Computed values

GGA-PBEsol run on monoclinic HfTi3Si3Ge [Pm, #6], (010)-plane biaxial strain: +0.8% finished: a-axis lattice constant = 5.108 Å, unit cell dimension b = 3.661 Å, cell parameter along the c axis = 6.664 Å, mass density = 6.382 g/cm³, average nearest-neighbor distance ⟨d_NN⟩ = 2.523 Å, shortest Hf nearest-neighbour distance = 2.617 Å
r²SCAN run on MgCd5S6 [P31m], +3% uniaxial strain along [0001] finished: a-axis lattice constant = 7.102 Å, cell parameter along the c axis = 6.927 Å, mass density = 4.274 g/cm³, average nearest-neighbor distance ⟨d_NN⟩ = 2.512 Å, shortest Mg nearest-neighbour distance = 2.455 Å, longest Mg bond length in the first coordination shell = 2.473 Å
PBE+D3(BJ) run on rhombohedral GeSc2Se2Te2 [R3m, #160] finished: a-axis lattice constant = 3.750 Å, cell parameter along the c axis = 45.99 Å, mass density = 5.121 g/cm³, average nearest-neighbor distance ⟨d_NN⟩ = 2.681 Å, shortest Ge nearest-neighbour distance = 2.607 Å, longest Ge bond length in the first coordination shell = 2.838 Å
GGA-PBEsol run on orthorhombic Ti2NbN3 [Fmmm, #69] finished: a-axis lattice constant = 4.278 Å, unit cell dimension b = 4.280 Å, cell parameter along the c axis = 12.78 Å, mass density = 6.550 g/cm³, average nearest-neighbor distance ⟨d_NN⟩ = 2.094 Å
GGA-PBE run on rhombohedral Y2O3 [R-3c, #167], (0001)-plane biaxial strain: +0.75% finished: a-axis lattice constant = 5.847 Å, cell parameter along the c axis = 15.08 Å, mass density = 5.040 g/cm³, average nearest-neighbor distance ⟨d_NN⟩ = 2.255 Å, shortest O nearest-neighbour distance = 2.255 Å, longest O bond length in the first coordination shell = 2.369 Å [expt.: unstrained Y2O3 (bcc, Ia-3): density = 5.03 g/cm³]
GGA-PBE run on γ''-FeN (remark: doubtful) finished: a-axis lattice constant = 4.250 Å, mass density = 6.044 g/cm³, average nearest-neighbor distance ⟨d_NN⟩ = 1.840 Å, shortest Fe nearest-neighbour distance = 1.840 Å, longest Fe bond length in the first coordination shell = 1.840 Å [expt.: a = 4.307 Å (zincblende)]
GGA-PBE run on tetragonal Cu6InSn [P4/mmm, #123], (001)-plane biaxial strain: +1% finished: a-axis lattice constant = 3.908 Å, cell parameter along the c axis = 7.679 Å, mass density = 8.706 g/cm³, average nearest-neighbor distance ⟨d_NN⟩ = 2.738 Å, shortest Sn nearest-neighbour distance = 2.736 Å, longest Sn bond length in the first coordination shell = 2.763 Å
GGA-PBEsol run on orthorhombic MnFeNi2 [Pmm2, #25] finished: a-axis lattice constant = 2.444 Å, unit cell dimension b = 7.113 Å, cell parameter along the c axis = 7.337 Å, mass density = 8.911 g/cm³, average nearest-neighbor distance ⟨d_NN⟩ = 2.428 Å, shortest Fe nearest-neighbour distance = 2.434 Å
GGA-PBEsol run on rhombohedral Ta2MoCo9 [R-3m, #166] finished: a-axis lattice constant = 5.063 Å, cell parameter along the c axis = 18.42 Å, mass density = 12.04 g/cm³, average nearest-neighbor distance ⟨d_NN⟩ = 2.452 Å, shortest Mo nearest-neighbour distance = 2.527 Å, longest Mo bond length in the first coordination shell = 2.532 Å
GGA-PBEsol run on Al3As2Sb [P3m1], -1.5% uniaxial strain along [1-100] finished: a-axis lattice constant = 4.079 Å, cell parameter along the c axis = 20.43 Å, mass density = 3.939 g/cm³, average nearest-neighbor distance ⟨d_NN⟩ = 2.501 Å, shortest As nearest-neighbour distance = 2.467 Å, longest As bond length in the first coordination shell = 2.499 Å
GGA-PBEsol run on Na3MnCPO7 [P21/m], +1% uniaxial strain along [001] finished: a-axis lattice constant = 5.129 Å, unit cell dimension b = 6.683 Å, cell parameter along the c axis = 9.061 Å, mass density = 2.982 g/cm³, average nearest-neighbor distance ⟨d_NN⟩ = 1.695 Å, shortest P nearest-neighbour distance = 1.547 Å [expt.: Na3MnCPO7 (P21/m): a = 8.99, b = 6.74, c = 5.16 Å (synchrotron powder XRD, on the paper's own axes); unstrained Na3MnCPO7 (sidorenkite, P21/m): density = 2.9 g/cm³]
GGA-PBEsol run on EuTe [Fm-3m] finished: a-axis lattice constant = 6.373 Å, mass density = 7.174 g/cm³, average nearest-neighbor distance ⟨d_NN⟩ = 3.186 Å [expt.: a = 6.6 Å (NaCl type, 298 K), density = 6.48 g/cm³]
GGA-PBE run on orthorhombic SrSnO3 [Pnma, #62] finished: a-axis lattice constant = 5.819 Å, unit cell dimension b = 8.191 Å, cell parameter along the c axis = 5.785 Å, mass density = 6.127 g/cm³, average nearest-neighbor distance ⟨d_NN⟩ = 2.181 Å [expt.: a = 4.033 Å (on the paper's own axes), density = 6.434 g/cm³ (perovskite, from unit-cell volume)]
GGA-PBEsol run on VCuBr2F [P2/m] finished: a-axis lattice constant = 3.948 Å, unit cell dimension b = 3.497 Å, cell parameter along the c axis = 7.096 Å, mass density = 5.108 g/cm³, average nearest-neighbor distance ⟨d_NN⟩ = 2.294 Å, lattice angle β of the conventional cell = 103.3 deg
GGA-PBEsol run on HfZrO4 [P-4m2], at 6 GPa finished: a-axis lattice constant = 3.540 Å, cell parameter along the c axis = 5.089 Å, mass density = 8.690 g/cm³, average nearest-neighbor distance ⟨d_NN⟩ = 2.060 Å, shortest O nearest-neighbour distance = 2.055 Å, longest O bond length in the first coordination shell = 2.065 Å
GGA-PBE run on hexagonal DyNi3Au2 [P6/mmm, #191] finished: a-axis lattice constant = 8.857 Å, cell parameter along the c axis = 4.286 Å